DFT results

Mg3Te2S (Cc), temperature: 300, grain: 20, mass of: Te, mass: 79.0
functional: Boltzmann equation in r2SCAN+rVV10, with Te's mass set to 79
off-diagonal share of the phonon thermal conductivity at room temperature from r2SCAN Boltzmann transport with one atomic species assigned a different mass: 1.46 %
four-phonon contribution to the total scattering rate of heat-carrying phonons at room temperature with one element's mass modified (BTE, r2SCAN): 12.2 %
phonon mean free path at 50% cumulative lattice thermal conductivity at room temperature (BTE, r2SCAN, one element's mass changed): 123.1 nm
κ_L along a at room temperature (BTE, r2SCAN, one element's mass modified): 8.98 W m-1 K-1
κ_L along b at room temperature (r2SCAN, phonon BTE, modified mass for one element): 7.70 W m-1 K-1
c-axis lattice thermal conductivity at room temperature from the Boltzmann transport equation in r2SCAN with the atomic mass of one element altered: 8.96 W m-1 K-1

Ho4PS3 (I4/mmm)
functional: Meep, on r2SCAN
wire-grid PER at 365 nm: 7.2 dB
365 nm transmittance as a wire-grid polarizer: 76 %

potassium tetrafluoropalladate(II) (K2PdF4) (C2/m), element: F, hole: whole
functional: r2SCAN, with a whole hole
position of the first maximum in the first derivative of the full-core-hole F K-edge XAS spectrum: 683.7 eV
full-core-hole first-peak position in F 1s XAS: 684.1 eV
X-ray absorption cross section at the first maximum of the fluorine K edge in the full-core-hole approximation: 0.379 Mb
energy of the strongest F K-edge peak (full core hole): 691.0 eV

ordered Ba4.5Ca1.5La2Fe4O15 (P1)
functional: r2SCAN+U
remark: the magnetic order is undecided
maximum local magnetic moment: 3.85 μ_B
volume magnetization μ_0M: 0.28 T
FM stabilisation energy against the most favourable competing order: -64 meV per magnetic atom

CaCu2 (Fd-3m)
functional: r2SCAN meta-GGA
mass density: 5.39 g/cm3
E_compound − E_competing phases: 52 meV atom⁻¹
cohesive energy per atom: 3.35 eV per atom
total DOS at the Fermi energy: 0.61 per eV per atom

GaAlP2 (P-4m2)
functional: r2SCAN+rVV10
bulk modulus B: 91 GPa

Ir4Cu2B3 (Amm2)
functional: the Boltzmann equation for a metal (on r2SCAN's electron-phonon coupling, with PBEsol's spin-orbit correction)
electron mean free path λ at room temperature (r2SCAN, with any SOC correction): 12.9 nm
phonon-limited electrical resistivity at room temperature (r2SCAN, including any spin-orbit correction): 10.22 μΩ·cm
r2SCAN resistivity of a square wire of width 8 nm at room temperature, including any spin-orbit correction: 15.2 μΩ·cm
Drude relaxation time at room temperature: 18.9 fs
maximum-to-minimum directional resistivity ratio from r2SCAN with any spin-orbit coupling correction: 4.99
lowest principal value of ρ_e-ph at room temperature from r2SCAN with any correction for spin-orbit interaction: 7.05 μΩ·cm

V3P (P42/n)
functional: r2SCAN, from the Fermi surface
⟨ħω_p⟩: 1.79 eV

V3Mo3Si2 (R32)
functional: linear response in r2SCAN
λ_e-ph: 0.35

LiAl(CN2)2 (Pbcn)
functional: r2SCAN meta-GGA
magnetic moment: 0.0 Bohr magnetons per atom

CaFe2O4-type BaGd2O4, (001) slab
functional: r2SCAN meta-GGA
ionisation energy: 4.6 eV

stannite Cu2ZnGeS4 (I-42m)
functional: HSE06 hybrid DFT
BTE-calculated κ_latt in the direction of easiest heat flow at room temperature (DFT-HSE06): 8.34 W m-1 K-1

CsErS2 (R-3m)
functional: HSEsol
remark: 4f levels left out
theoretical lowest direct bandgap: 3.54 eV
theoretical electronic band gap E_g with SOC included: 2.81 eV

Mn3Fe3Ga2 (P-6m2)
functional: r2SCAN, with independent particles
Im(ñ) of the film at 248 nm: 1.95
n_film(248 nm): 1.86

NbNi5Cu2 (I4/mmm)
functional: r2SCAN meta-GGA
volume per atom: 12 Å³ per atom

Li2NiTi4O4(PO4)4 (P-1)
functional: r2SCAN+U
remark: the magnetic order is undecided
magnetic moment: 0.1 Bohr magnetons per atom

VMnB3 (Cmcm), transition: Néel
functional: r2SCAN linear response
molecular-field Néel point from a linear-response calculation: 1149 K
θ_CW (linear response): 1029 K
energy width of the spin-wave dispersion from a linear-response (LR) calculation: 383 meV
spin-wave speed c from linear-response exchange parameters: 18.3 km s⁻¹

Be2TeS (I-42d)
functional: the Bethe-Salpeter equation for an X-ray absorption spectrum (on r2SCAN's bands)
BSE-calculated cross-section σ at the first peak of the beryllium K-edge NEXAFS spectrum: 11.3 Mb

BiCrO3 (Pnma)
functional: r2SCAN+U
maximum local magnetic moment: 2.41 μ_B
volume magnetization μ_0M: 0.00 T
FM stabilisation energy against the most favourable competing order: -30 meV per magnetic atom
experiment: BiCrO3 (C2/c): saturation moment per atom 0.01 μB (in a saturating field, approximate weak net moment of antiferromagnet, below 120 K); BiCrO3 (C2/c): ordered moment 2.55 μB (for Cr, by neutron diffraction)

gallium iodate (Ga(IO3)3) (P63)
functional: r2SCAN, for one domain at 0 K
absolute value of the piezoelectric charge constant d_33 along the c axis: 38.0 pC/N

AgCdAlTe3 (I-42d), (110) slab
functional: r2SCAN meta-GGA
surface energy σ: 0.3 J/m^2

dysprosium arsenate (DyAsO4) (I41/amd)
functional: r2SCANh
mass density: 6.44 g/cm3
E_compound − E_competing phases: -248 meV atom⁻¹

YCu4Si2 (Cmmm), (111) surface
functional: r2SCAN meta-GGA
workfunction: 4.1 eV

Mg2Ga2Se2S3 (P1)
functional: r2SCAN with the gap of HSE06, with independent particles
Im(ñ) of the film at 532 nm: 0.00
n_film(532 nm): 2.40